## PtIn4Ga [I41/amd]
r²SCAN results
number of 4s electrons per gallium atom in filled states: 1.1
occupied Ga 4s band center relative to the Fermi level: -6.51 eV
number of 4p electrons per gallium atom in filled states: 2.4
occupied Ga 4p band center relative to the Fermi level: -3.51 eV

## scandium nickel silicide (Sc2NiSi3) [Fmmm]
r²SCAN results
D(E_F): 0.46 per eV per atom

## bismuth iron sulfide (Bi4FeS7) [C2/m]
HSE results
average electron effective mass: 0.24 m_e

## PbGa2O4 [Ama2]
r²SCAN results
K_0: 67 GPa

## Mg-Pd-Cu-In compound Mg3Pd2CuIn3 [P-62m]
r²SCAN results
remark: metallic, and in good metals electrons carry most of the heat
B/G: 2.39
longitudinal wave speed c_L: 4.30 km/s
transverse elastic wave velocity v_t: 2.23 km/s
average speed of sound: 2.49 km/s
Debye temp.: 282 K
minimum lattice thermal conductivity κ_min: 0.70 W/m-K

## scandium zirconium manganese antimonide (Sc3Zr3MnSb2) [P-62m]
r²SCAN results
K_0: 78 GPa

## silver titanium tungsten oxide (AgTiWO6) [C2/c]
HSE results
calculated VBM–CBM gap: 1.8 eV

## yttrium iridium copper boride (YIr2CuB) [P4/mmm]
r²SCAN results
⟨q_Bader⟩(Y): 1.81 e
⟨q_Bader⟩(Ir): -0.88 e
⟨q_Bader⟩(Cu): 0.10 e
⟨q_Bader⟩(B): -0.15 e

## La-Cu-In-Ga compound La2Cu4InGa3 [P-4m2]
r²SCAN results
E_form: -0.5 eV per atom

## lithium uranium vanadium sulfide (Li2UV2S6) [C2/m]
r²SCAN results
hull distance: 0.0 meV per atom
E_coh per atom: 4.75 eV per atom
crystallographic density D_x: 4.35 g cm⁻³
formation energy per atom including spin-orbit coupling: -1.513 eV per atom

## W-Mn-Co compound WMnCo [Imma]
r²SCAN results
K_0: 244 GPa

## Y2FeC4 [Ibam]
r²SCAN results
D(E_F): 0.025 per eV per atom

## Ca-Pt-Ag compound CaPtAg [Cmcm]
r²SCAN results
⟨q_Bader⟩(Ca): 1.39 e
⟨q_Bader⟩(Pt): -1.22 e
⟨q_Bader⟩(Ag): -0.18 e

## C6N2Se2S2Cl2 [P2_1/c]
r²SCAN+rVV10 results
modulus of elasticity in shear: 10.3 GPa
Young's modulus E: 26.4 GPa
Poisson's ratio σ: 0.28
crystallographic density D_x: 2.87 g cm⁻³
bulk modulus: 18.6 GPa
Ranganathan–Ostoja-Starzewski anisotropy index: 2.4

## CeV2O6(IO3) [Pbcm]
r²SCAN results
V/N: 14 Å³/atom
measured: volume = 14.28 Å³/atom (100 K, diffraction)

## calcium chromium hafnium oxide (Ca2CrHfO6) [P2_1/c]
r²SCAN+U results
B/G: 1.77
longitudinal wave speed c_L: 7.42 km/s
transverse elastic wave velocity v_t: 4.21 km/s
average speed of sound: 4.68 km/s
Debye temp.: 616 K
minimum lattice thermal conductivity κ_min: 1.7 W/m-K